Simulation summary

[r2SCAN+rVV10] AgGa₅Se₈ (space group P-42m) (remark: without LO-TO splitting): top zone-centre optical mode = 290 cm-1
[r2SCAN meta-GGA] Sr2CuRuO6 (space group Cm) (remark: without LO-TO splitting): top zone-centre optical mode = 667 cm-1
[r2SCAN meta-GGA] K₂B₁₂H₁₂ (space group Fm-3) (remark: without LO-TO splitting): top zone-centre optical mode = 2603 cm-1
[r2SCAN meta-GGA] Heusler Co₂TiAl (remark: without LO-TO splitting): top zone-centre optical mode = 364 cm-1
[r2SCAN meta-GGA] CaMg₂Au (space group Cmcm) (remark: without LO-TO splitting): top zone-centre optical mode = 251 cm-1
[r2SCAN meta-GGA] K₃LiP₂O₇ (space group C222₁) (remark: without LO-TO splitting): top zone-centre optical mode = 1150 cm-1
[r2SCAN meta-GGA] MnSc₂Se₂S₂ (space group Cm) (remark: without LO-TO splitting): top zone-centre optical mode = 328 cm-1
[r2SCAN meta-GGA] Bi₃(O₂)(PO₄)₃ (space group C2) (remark: has imaginary modes; without LO-TO splitting): top zone-centre optical mode = 1601 cm-1
[r2SCAN+U] FeAlW2O8 (space group P-1) (remark: without LO-TO splitting): top zone-centre optical mode = 838 cm-1
[r2SCAN+rVV10] SnSeS (space group P6₃mc) (remark: without LO-TO splitting): top zone-centre optical mode = 328 cm-1
[r2SCAN meta-GGA] NaCl-type NaH (remark: without LO-TO splitting): top zone-centre optical mode = 540 cm-1; vs observed: highest zone-centre phonon = 500.3 cm⁻¹ (powder, zone-centre TO phonon)
[r2SCAN+U] SrCrF₆ (space group C2/m) (remark: has imaginary modes; without LO-TO splitting): top zone-centre optical mode = 633 cm-1
[r2SCAN+rVV10] HgCdS2 (space group Pmn21) (remark: without LO-TO splitting): top zone-centre optical mode = 297 cm-1
[r2SCAN+rVV10] C₈H₁₀Mn₃N₈O₁₀ (space group P2₁/c) (remark: without LO-TO splitting): top zone-centre optical mode = 3527 cm-1
[r2SCAN meta-GGA] BaAgScSe₂S (space group Cmcm) (remark: without LO-TO splitting): top zone-centre optical mode = 282 cm-1
[r2SCAN meta-GGA] ZrMoP (space group P-62m) (remark: without LO-TO splitting): top zone-centre optical mode = 391 cm-1